{"compound": "Ca₂Mg₂SeS₃", "space_group": "P2/c, monoclinic", "method": "DFT-r2SCAN", "density [g/cm³]": 3.00, "energy above competing phases [meV/atom]": 49, "cohesive energy [eV/atom]": 4.36}
{"compound": "AgPtO₃", "space_group": "P-1, triclinic", "method": "DFT-r2SCAN", "formation energy [eV/atom]": -0.40}
{"compound": "dibarium nitride", "space_group": "R-3m, rhombohedral", "method": "r2SCAN+rVV10", "density [g/cm³]": 4.61, "energy above competing phases [meV/atom]": -22, "cohesive energy [eV/atom]": 3.72, "states at Fermi level [per eV per atom]": 0.62}
{"compound": "Ta₄Ir₅Al", "space_group": "P2/m, monoclinic", "method": "DFT-r2SCAN", "volume [Å³/atom]": 15.5}
{"compound": "TeO3", "space_group": "R-3c", "method": "DFT-HSE06", "volume [Å³/atom]": 11.5, "experimental value": "volume 11.27 Å³/atom (diffraction)"}
{"compound": "CdAlAsS", "space_group": "Pmn2₁, orthorhombic", "method": "G₀W₀@r2SCAN (with r2SCAN's spin-orbit coupling added)", "computed least direct gap by G0W0 with spin-orbit coupling [eV]": 2.42, "computed excess of the least direct gap over the band gap by G0W0 with spin-orbit coupling [eV]": 0.00}
{"compound": "GeNb₂Te₄", "space_group": "P-1, triclinic", "system": "(0 0 1) surface", "method": "r2SCAN+rVV10", "ionization potential [eV]": 4.60}
{"compound": "chromium(III) oxychloride", "space_group": "Pmmn, orthorhombic", "method": "DFT-r2SCAN", "remark": "the magnetic order is undecided", "largest atomic moment [μB]": 2.45, "magnetisation [T]": 0.71, "lead of parallel spins over the best other order [meV per magnetic atom]": 0.0}
{"compound": "Nd2Rh2Al", "space_group": "Fdd2", "system": "(111) surface", "method": "RPBE", "adsorption energy of N by RPBE [eV]": -1.01}
{"compound": "ScHf4Mo4Sn3B12", "space_group": "P-3m1", "method": "DFT-PBEsol", "computed band gap [eV]": 0.00}
{"compound": "Ge₃Sb₂O₉", "space_group": "P6₃/m, hexagonal", "method": "r2SCAN, without spin-orbit coupling, averaged at 300 K, over all directions", "mean hole mass [mₑ]": 1.83}
{"compound": "NbFeGe₂", "space_group": "Pbam, orthorhombic", "method": "DFT-r2SCAN", "shear modulus [GPa]": 85, "Young's modulus [GPa]": 216}